Computed values

| compound | symmetry | case | experiment | theory | remark | result |
|---|---|---|---|---|---|---|
| ordered Hf0.25Zr0.75Se2 | I-42m | - | - | PBE | - | heat of formation -1.08 eV atom⁻¹ |
| B20 CoSi | P213 | - | melting point = 1733 K | r2SCAN | - | melting temperature T_m 1941 K |
| AlAsO4 | P3121 | in the unit cell of AlPO4 | - | LDA | - | conduction-band effective mass 0.51 m_0 |
| ordered CoGe0.25Si0.75 | R3 | - | - | GFN1-xTB (tight binding) | - | atomic volume 11.6 Å^3/atom |
| CuO6SbZr2 | P4/mmm | - | - | SevenNet-0 (machine-learned potential) | - | heat of formation -1.93 eV atom⁻¹ |
| GaIn2Sb3 | Imm2 | - | - | PET-OMAD-S+D3(BJ) (machine-learned potential) | - | heat of formation -0.01 eV atom⁻¹ |
| C | R-3 | - | C (diamond, Fd-3m): refractive index = 2.419 (at 589 nm, yellow light); C (graphite, P63/mmc): size of the birefringence = 0.5 (single crystal); C (phase not stated): electronic permittivity = 5.7 (298 K) | r²SCAN+D3(BJ)-ATM | - | average ε_∞ 7.101; long-wavelength refractive index n_∞ averaged over polarisation directions 2.665; birefringence (n_e − n_o) -0.055 |
| CuIn5S4Se4 | Cmm2 | -4.5% axial strain in the [010] direction | - | PBE | doubtful: the gap is so narrow that the bands may be crossed or inverted | theoretical lowest direct band-gap energy E_dir 0.217 eV |
| ordered In0.5Al0.5P0.5As0.5 | P3m1 | - | - | r2SCAN | - | unit-cell edge length a 4.080 Å; c 20.19 Å; crystal density 4.240 g cm⁻³; average nearest-neighbor distance 2.479 Å |
| cubic O3SrTi | - | at a pressure of 16 GPa | O3SrTi (cubic perovskite, Pm-3m) at ambient pressure: band gap = 3.2 eV | r2SCAN | - | theoretical band gap E_g 2.39 eV |
| 4Hc-TaSe2 | P63mc | - | volume = 21.75 Å³/atom (diffraction) | PBE+D3(BJ) | - | atomic volume 21.1 Å^3/atom |
| HfTi3C2N2 | Pmm2 | -1.5% uniaxial strain along [010] | - | PBEsol | - | unit-cell edge length a 3.082 Å; lattice parameter b 4.253 Å; c 6.177 Å; crystal density 7.673 g cm⁻³; average nearest-neighbor distance 2.124 Å; shortest bond length from C to its first coordination sphere 2.118 Å |